Compound & Symmetry & Theory & Volume [Å³/atom] & lab value \\
\hline
CdBe$_2$Te$_3$ & No. 9 & r2SCAN+rVV10 & 26.0 & - \\
Na$_2$MgGeO$_4$ & No. 82 & DFT-r2SCAN & 13.1 & - \\
C$_{12}$F$_{12}$ & No. 176 & r2SCAN+rVV10 & 11.6 & C12F12 (I41/a): volume = 12.62 Å³/atom (125 K, diffraction) \\
KPN2 & I-42d, no. 122 & r2SCAN+rVV10 & 12.3 & - \\
Ni$_4$GeB & No. 15 & DFT-r2SCAN & 10.3 & - \\
Fe$_4$Co$_3$Si$_3$ & No. 160 & DFT-r2SCAN & 10.7 & - \\
Ge$_2$VO$_6$ & No. 15 & r2SCAN+U & 12.6 & - \\
Zn$_4$Se$_3$S & No. 121 & r2SCAN+rVV10 & 21.6 & - \\